First-principles data

At the r2SCAN, harmonic level, CaBeC in Pnma, No. 62 shows a min ω<sub>opt</sub>(Γ) (r2SCAN, < 0 if imaginary) of 35 cm⁻¹, a r2SCAN wavenumber of the highest optical mode at Γ excluding the non-analytical term of 856 cm⁻¹, a r2SCAN frequency of the softest cell-doubling mode (imaginary shown as negative) of 31 cm⁻¹, a most negative vibrational frequency with the r2SCAN meta-GGA (0 if all frequencies are real) of 0 cm⁻¹, a phonon cutoff frequency from r2SCAN of 873 cm⁻¹ and a ⟨ω<sub>ph</sub>⟩ (r2SCAN) of 423 cm⁻¹.

According to r2SCAN, harmonic, LiBeBO3 in Cc has a min ω<sub>opt</sub>(Γ) (r2SCAN, < 0 if imaginary) of 316 cm⁻¹, a r2SCAN wavenumber of the highest optical mode at Γ excluding the non-analytical term of 1052 cm⁻¹, a r2SCAN frequency of the softest cell-doubling mode (imaginary shown as negative) of 145 cm⁻¹, a most negative vibrational frequency with the r2SCAN meta-GGA (0 if all frequencies are real) of 0 cm⁻¹, a phonon cutoff frequency from r2SCAN of 1268 cm⁻¹ and a ⟨ω<sub>ph</sub>⟩ (r2SCAN) of 616 cm⁻¹.

At the r2SCAN, harmonic level, YZrO2N in P63cm shows a min ω<sub>opt</sub>(Γ) (r2SCAN, < 0 if imaginary) of 92 cm⁻¹, a r2SCAN wavenumber of the highest optical mode at Γ excluding the non-analytical term of 715 cm⁻¹, a r2SCAN frequency of the softest cell-doubling mode (imaginary shown as negative) of 56 cm⁻¹, a most negative vibrational frequency with the r2SCAN meta-GGA (0 if all frequencies are real) of 0 cm⁻¹, a phonon cutoff frequency from r2SCAN of 736 cm⁻¹ and a ⟨ω<sub>ph</sub>⟩ (r2SCAN) of 348 cm⁻¹.

As measured, HgTe (zinc blende, F-43m) has a highest zone-centre phonon of 116 cm⁻¹ (film, 1.5 K, resonant Raman scattering). According to r2SCAN+D4, harmonic, rocksalt HgTe has a min ω<sub>opt</sub>(Γ) (r2SCAN, < 0 if imaginary) of 84 cm⁻¹, a r2SCAN wavenumber of the highest optical mode at Γ excluding the non-analytical term of 84 cm⁻¹, a r2SCAN frequency of the softest cell-doubling mode (imaginary shown as negative) of -30 cm⁻¹, a most negative vibrational frequency with the r2SCAN meta-GGA (0 if all frequencies are real) of -31 cm⁻¹ and a phonon cutoff frequency from r2SCAN of 129 cm⁻¹.

According to r2SCAN, harmonic, BaAgO<sub>2</sub> in P4/mmm, No. 123 has a min ω<sub>opt</sub>(Γ) (r2SCAN, < 0 if imaginary) of 97 cm⁻¹, a r2SCAN wavenumber of the highest optical mode at Γ excluding the non-analytical term of 484 cm⁻¹, a r2SCAN frequency of the softest cell-doubling mode (imaginary shown as negative) of 59 cm⁻¹, a most negative vibrational frequency with the r2SCAN meta-GGA (0 if all frequencies are real) of 0 cm⁻¹, a phonon cutoff frequency from r2SCAN of 484 cm⁻¹ and a ⟨ω<sub>ph</sub>⟩ (r2SCAN) of 204 cm⁻¹.

According to r2SCAN, harmonic, TlCu<sub>3</sub>S<sub>2</sub> in P6<sub>3</sub>/mmc, No. 194 (element: Tl) has a min ω<sub>opt</sub>(Γ) (r2SCAN, < 0 if imaginary) of 21 cm⁻¹, a r2SCAN wavenumber of the highest optical mode at Γ excluding the non-analytical term of 441 cm⁻¹, a r2SCAN frequency of the softest cell-doubling mode (imaginary shown as negative) of 12 cm⁻¹, a most negative vibrational frequency with the r2SCAN meta-GGA (0 if all frequencies are real) of 0 cm⁻¹, a phonon cutoff frequency from r2SCAN of 441 cm⁻¹ and a ⟨ω<sub>ph</sub>⟩ (r2SCAN) of 159 cm⁻¹.

At the r2SCAN+rVV10, harmonic level, TlBa<sub>2</sub>TaO<sub>6</sub> in Fm-3m, No. 225 shows a min ω<sub>opt</sub>(Γ) (r2SCAN, < 0 if imaginary) of -89 cm⁻¹, a r2SCAN wavenumber of the highest optical mode at Γ excluding the non-analytical term of 818 cm⁻¹, a r2SCAN frequency of the softest cell-doubling mode (imaginary shown as negative) of -46 cm⁻¹, a most negative vibrational frequency with the r2SCAN meta-GGA (0 if all frequencies are real) of -89 cm⁻¹, a phonon cutoff frequency from r2SCAN of 818 cm⁻¹ and an ω<sub>tilt</sub> of the octahedra in r2SCAN (< 0 if imaginary) of -89 cm⁻¹.

At the r2SCAN, harmonic level, LiAlF<sub>4</sub> in Cccm, No. 66 shows a min ω<sub>opt</sub>(Γ) (r2SCAN, < 0 if imaginary) of -40 cm⁻¹, a r2SCAN wavenumber of the highest optical mode at Γ excluding the non-analytical term of 692 cm⁻¹, a r2SCAN frequency of the softest cell-doubling mode (imaginary shown as negative) of -39 cm⁻¹, a most negative vibrational frequency with the r2SCAN meta-GGA (0 if all frequencies are real) of -40 cm⁻¹ and a phonon cutoff frequency from r2SCAN of 776 cm⁻¹.

According to r2SCAN+rVV10, harmonic, Cs2PdBr4 in P4/mmm has a min ω<sub>opt</sub>(Γ) (r2SCAN, < 0 if imaginary) of 55 cm⁻¹, a r2SCAN wavenumber of the highest optical mode at Γ excluding the non-analytical term of 242 cm⁻¹, a r2SCAN frequency of the softest cell-doubling mode (imaginary shown as negative) of 9 cm⁻¹, a most negative vibrational frequency with the r2SCAN meta-GGA (0 if all frequencies are real) of 0 cm⁻¹, a phonon cutoff frequency from r2SCAN of 247 cm⁻¹ and a ⟨ω<sub>ph</sub>⟩ (r2SCAN) of 96 cm⁻¹.

In experiments on KBH4 (Fm-3m), the highest zone-centre phonon is 2312 cm⁻¹ (powder, 295 K, Raman). At the r2SCAN, harmonic level, KBH<sub>4</sub> in F-43m, No. 216 shows a min ω<sub>opt</sub>(Γ) (r2SCAN, < 0 if imaginary) of 198 cm⁻¹, a r2SCAN wavenumber of the highest optical mode at Γ excluding the non-analytical term of 2375 cm⁻¹, a r2SCAN frequency of the softest cell-doubling mode (imaginary shown as negative) of 47 cm⁻¹, a most negative vibrational frequency with the r2SCAN meta-GGA (0 if all frequencies are real) of 0 cm⁻¹, a phonon cutoff frequency from r2SCAN of 2401 cm⁻¹ and a ⟨ω<sub>ph</sub>⟩ (r2SCAN) of 956 cm⁻¹.

When Na3AlF6 (P21/c) is measured, the highest zone-centre phonon is 608 cm⁻¹ (powder, 295 K, ATR infrared). According to r2SCAN, harmonic, monoclinic Na<sub>3</sub>AlF<sub>6</sub> has a min ω<sub>opt</sub>(Γ) (r2SCAN, < 0 if imaginary) of 74 cm⁻¹, a r2SCAN wavenumber of the highest optical mode at Γ excluding the non-analytical term of 623 cm⁻¹, a r2SCAN frequency of the softest cell-doubling mode (imaginary shown as negative) of 43 cm⁻¹, a most negative vibrational frequency with the r2SCAN meta-GGA (0 if all frequencies are real) of 0 cm⁻¹, a phonon cutoff frequency from r2SCAN of 681 cm⁻¹ and a ⟨ω<sub>ph</sub>⟩ (r2SCAN) of 291 cm⁻¹.

At the r2SCAN, harmonic level, Li<sub>2</sub>Tl in Cmcm, No. 63 shows a min ω<sub>opt</sub>(Γ) (r2SCAN, < 0 if imaginary) of 34 cm⁻¹, a r2SCAN wavenumber of the highest optical mode at Γ excluding the non-analytical term of 348 cm⁻¹, a r2SCAN frequency of the softest cell-doubling mode (imaginary shown as negative) of 31 cm⁻¹, a most negative vibrational frequency with the r2SCAN meta-GGA (0 if all frequencies are real) of 0 cm⁻¹, a phonon cutoff frequency from r2SCAN of 357 cm⁻¹ and a ⟨ω<sub>ph</sub>⟩ (r2SCAN) of 196 cm⁻¹.